Compound, Symmetry, Case, Functional, Remark, Result, observed
zinc-blende GaP, F-43m, +1.6% biaxial strain in the (001) plane, GGA-PBE, -, mean electronic dielectric constant ε_∞ 10.87; direction-averaged n(0) 3.297, "unstrained GaP (F-43m): refractive index 3.3495 (at 600 nm, minimum deviation in a prism); unstrained GaP (zincblende, F-43m): electronic permittivity 9.04"
Cd4SSe2Te, "Pm, no. 6", -, LAK, doubtful: it includes the strain energy of another functional's geometry, heat of formation -0.75 eV atom⁻¹, -
Mo6PtAl, "Pm-3, no. 200", +2% axial strain in the [001] direction, GGA-PBEsol, -, density ρ 10.85 g/cc; mean nearest-neighbour distance 2.518 Å; shortest Mo–neighbor distance in the first coordination shell 2.413 Å; first-shell Mo bond distance (max.) 3.066 Å; avg. transverse strain ε_T -0.420 %, -
tetragonal perovskite SrHfO3, -, "biaxial ε_∥ = -0.75%, (001) plane", MACE-MPA-0+D3(BJ) (machine-learned potential), -, elastic strain energy 1.454 meV per atom; mean biaxial stress (tension positive) -2.297 GPa, -
RuCo3, "Cmmm, no. 65", -, GGA-PBE, -, V/N 11.7 Å³/atom, -
MgZn2O3, "P3m1, no. 156", P3m1 atomic arrangement with 33% mixed pairs, GGA-PBE, -, V/N 12.3 Å³/atom, -
HfSi2C3, "P3m1, no. 156", -, GGA-PBE, -, V/N 12.9 Å³/atom, -
SrCaRu2O6, Amm2, -0.8% uniaxial strain along [001], GGA-PBEsol, -, a-axis length 7.328 Å; length of lattice vector b 3.185 Å; c-axis length 9.736 Å; density ρ 6.223 g/cc; mean nearest-neighbour distance 2.066 Å; shortest O–neighbor distance in the first coordination shell 1.932 Å, -
ordered Ge1.5Si1.5N4, "R3, no. 146", -, GGA-PBEsol, -, c33 467.9 GPa; c44 105.8 GPa; Voigt-Reuss-Hill Poisson ratio ν_VRH 0.275; empirically predicted hardness H_V 18.29 GPa; polycrystalline longitudinal elastic wave velocity v_l 9.105 km s⁻¹; transverse wave speed c_T in a polycrystalline solid 5.070 km s⁻¹, -
Sr2ZrSnO6, "P4/mmm, no. 123", -, GGA-PBEsol, doubtful: it includes the strain energy of another functional's geometry, ΔE relative to Amm2 0.02 meV per atom, -
NiPd, "P-3m1, no. 164", -1.5% axial strain in the [1-100] direction, MEAM (force field), -, "elastic strain energy 1.923 meV per atom; σ (uniaxial, tension positive) -3.142 GPa", -
alpha-PbO2-type SnO2, "Pbcn, no. 60", -, GGA-PBEsol, -, density ρ 6.970 g/cc; mean nearest-neighbour distance 2.043 Å; a-axis length 4.748 Å; length of lattice vector b 5.757 Å; c-axis length 5.254 Å; Sn-site bond length averaged over the 7 nearest neighbours 2.245 Å, "a = 4.714, b = 5.727, c = 5.214 Å (powder, X-ray diffraction, on the paper's own axes); SnO2 (tetragonal, P42/mnm): density 6.9 g/cm³"
ordered W0.5Mo0.5O3, -, two-dimensional (2D) nanosheet, GGA-PBE, doubtful, conduction band minimum below the vacuum level 7.49 eV, -
Al4PAs2Sb, "R3m, no. 160", -, LDA, -, calculated min. direct gap 0.869 eV, -
AlIn, P4/mmm, +1.5% uniaxial strain along [001], PET-OMat-S (machine-learned potential), doubtful: it relaxed to a cell whose proportions differ from the given one's by over 8%, V/N 22.2 Å³/atom, -
BiSbO2Te2, "Cmmm, no. 65", at 6 gigapascals, r²SCAN, -, average DOS within approximately ±0.2 eV of the Fermi level 0.299 states/eV per atom, -